Simulation summary

C₁₂H₁₀Na₂O₆P₂ [No. 15] by r²SCAN+rVV10 -> volume 10.0 Å³/atom; vs observed: volume 10.45 Å³/atom (110 K, diffraction)
m-Al₁₃Co₄ [No. 12] by DFT (r2SCAN) -> states at the Fermi level 0.31 per eV per atom
ZnTiZr₂C [No. 123] by DFT (r2SCAN) -> field gradient Vzz (Zr) -21.8 ×10²¹ V/m², field gradient's asymmetry (Zr) 0.01, quadrupole coupling size (Zr) 92.8 MHz, highest NQR line (Zr) 27.8 MHz, field gradient Vzz (Ti) -14.1 ×10²¹ V/m², field gradient's asymmetry (Ti) 0.00
Cu₂MgSrGe₂ [No. 164] by DFT (r2SCAN) -> permittivity at 633 nm (ε1) 0.91, permittivity at 633 nm (ε2) 6.5
Ag₂BaSiTe₄ [No. 23] by r²SCAN+rVV10 -> mean Bader basin volume (Ag) 23.8 Å³, mean Bader basin volume (Ba) 28.6 Å³, mean Bader basin volume (Si) 15.5 Å³, mean Bader basin volume (Te) 40.0 Å³
PdBa₂ [No. 141] by DFT (r2SCAN) -> volume 46.1 Å³/atom
Al₃AgY₃Ge₂ [No. 189] by DFT (r2SCAN) -> mean interband ε2 from 800 to 2500 nm 29
CaLiCsCl₄ [No. 11] by r²SCAN+rVV10 -> electron mass (along b) 0.46 m_e, electron mass (along [101]) 0.49 m_e, electron mass (at 21° from a) 0.74 m_e
MnHgNaCl₆ [No. 15] by hybrid DFT (HSE06) -> sizes of the largest moments within atomic spheres (Mn) 3.75 μB
PbTl₂SiTe₄ [No. 121] by r²SCAN+rVV10 shifted to the HSE06 gap -> theoretical onset above band gap 0.36 eV, onset of direct absorption at 10 per μm 2.05 eV, direct absorption at 589 nm 13 per μm, efficiency of an ideal solar cell 0.5 μm thick by direct absorption 22.2 %
Ba₃Te₂Se [No. 164] by hybrid DFT (HSE06) -> theoretical band gap 2.34 eV
PaFe₂BeO₆ [No. 1] by r²SCAN+U -> hole mass (at 8° from [110]) 8.4 m_e
TiZn₂ON₂ [No. 36] by r²SCAN+SOC -> valence spin splitting 15 meV, conduction spin splitting 0.00 meV
CuCaAsO₄ [No. 74] by DFT (r2SCAN) -> distance to the next valence band 0.74 eV
Ag₃CeBr₂Cl₆ [No. 12] by r²SCAN+rVV10 -> resistivity times mean free path along worst axis 68.6 ×10⁻¹⁶ Ω m²
CrErB₄ [No. 55] by DFT (r2SCAN) -> largest spin moment within a sphere without 4f moments 1.59 μB, best other order less best altermagnet -192 meV per magnetic atom